Computed values

When Co$_3$NiCu (R3m) (+1.6% uniaxial deformation along [0001], cell otherwise fixed) is calculated with PBE, the density of states within about 0.2 eV of the Fermi level is 0.906 states/eV per atom, the spin polarisation near the Fermi level is -64.92 % and the largest spin moment on one atom is 1.631 μB.
When Si0.5Ge0.5 (diamond-type random alloy, Fd-3m) is measured, the highest zone-centre phonon is 490 cm⁻¹ (film, 300 K, Raman scattering). When wurtzite SiGe (P63mc) (-1.2% uniaxial strain along [0001]) is calculated with GFN1-xTB (tight binding) (remark: without LO-TO splitting), the highest zone-center phonon frequency is 338 cm⁻¹.
We ran LDA on HfSiC$_2$ (P6$_3$mc) and found that its formation energy is -0.01 eV per atom.
Experiment gives unstrained BaO (phase not stated) an electron mass of 0.59 m_e (600 K, Hall mobility). When NiAs-type BaO (-2.4% axial strain in the [1$\bar{1}$00] direction) is calculated with r2SCAN+D4 (remark: doubtful), the mean electron effective mass is 0.54 electron masses.
We ran PET-OMat-S (machine-learned potential) on InGaAl4Sb6 (P3m1, trigonal) (remark: without LO-TO splitting) and found that its highest zone-center phonon frequency is 316 cm⁻¹.
We ran LDA on CoNiSi$_2$ (P2$_1$) (+2% axial strain in the [001] direction) and found that its density of states within about 0.2 eV of the Fermi level is 0.411 states/eV per atom.
When ordered Sn$_{0.5}$Si$_{0.5}$O$_2$ (R$\bar{3}$m) is calculated with rigid-ion Morse (force field), the volume is 22.5 Å³ per atom.
When Ca7NiPt2O12 (R32) is calculated with PBE+U, the volume is 12.8 Å³ per atom.
In the lab, unstrained MnSe (P63mc) shows a volume of 24.70 Å³/atom (diffraction). When NiAs-type MnSe (P6$_3$/mmc) (+1% axial strain in the [1$\bar{1}$00] direction) is calculated with PET-OMat-S (machine-learned potential), the volume is 19.3 Å³ per atom.
When MoWTe4 (P-6m2) is calculated with r2SCAN+rVV10, the calculated band gap is 0.85 eV.
When a two-dimensional structure of Bi2SSeTe is calculated with PET-OMat-S (machine-learned potential) (remark: without LO-TO splitting), the highest zone-center phonon frequency is 213 cm⁻¹.
Measurements on LaScO3 (Pnma) find a band gap of 6.0 eV (onset of optical conductivity). We ran GW (G0W0 from PBE) on LaScO$_3$ (P3m1) and found that its calculated band gap is 5.40 eV.
We ran MACE-MPA-0+D3(BJ) (machine-learned potential) on CuInBr2I2 (P2/m) and found that its bulk modulus is 17 GPa.
When Pb3HfTi2O9 (P4/mmm) is calculated with PBEsol, the volume is 12.7 Å³ per atom.
We ran PET-OMat-S (machine-learned potential) on TmZrSb (I4/mmm) (+3.6% axial strain in the [110] direction) and found that its energy relative to the unstrained cell is 10.89 meV/atom and its uniaxial stress, positive in tension is 3.747 GPa.
When MgCd$_2$Te$_3$ (P6$_3$mc) is calculated with AM05, the bulk modulus is 35 GPa.
When Ag$_3$Sb (Pm$\bar{3}$m) (at 15 gigapascals) is calculated with PBEsol, the density of states within about 0.2 eV of the Fermi level is 0.268 states/eV per atom.
We ran PBE on ScPb$_2$SbO$_6$ (Imm2) (-0.8% isotropic strain within the (100) plane) and found that its volume is 13.8 Å³ per atom.
When AlPO4 (berlinite, P3121) is measured, the shear modulus is 33 GPa (single crystal, 298 K, isotropic average). When cristobalite-type AlPO$_4$ (I$\bar{4}$) is calculated with MACE-MPA-0 (machine-learned potential), the shear modulus (Hill average) is 23.60 GPa, the Young's modulus (Hill average) is 52.68 GPa, the elastic constant C11 is 74.70 GPa, the elastic constant C12 is -27.53 GPa, the elastic constant C13 is 14.14 GPa and the elastic constant C33 is 62.34 GPa.
We ran rev-vdW-DF2 on Sn$_2$Pd (I4/mmm) and found that its density of states within about 0.2 eV of the Fermi level is 0.507 states/eV per atom and its mean Fermi velocity is 8.293 10⁵ m/s.
When ordered IrGe$_{0.25}$Si$_{0.75}$ (R3) is calculated with PBE, the formation energy is -0.46 eV per atom.
When ordered In$_{0.5}$Ga$_{0.5}$AlO$_3$ (Cm) (+1.5% isotropic strain within the (100) plane) is calculated with PBE, the energy relative to the unstrained cell is 3.749 meV/atom and the mean in-plane stress, positive in tension is 3.691 GPa.
We ran PBEsol on ordered Sn$_{0.5}$Ge$_{0.5}$ (R3m) (ε$_{biax}$ = +3% in the (0001) plane, all other strains zero) (remark: doubtful) and found that its energy relative to the unstrained cell is 17.17 meV/atom.
When SrCaSn2O6 (P4/mmm) is calculated with SevenNet-l3i5+D3(BJ) (machine-learned potential), the formation energy is -2.24 eV per atom.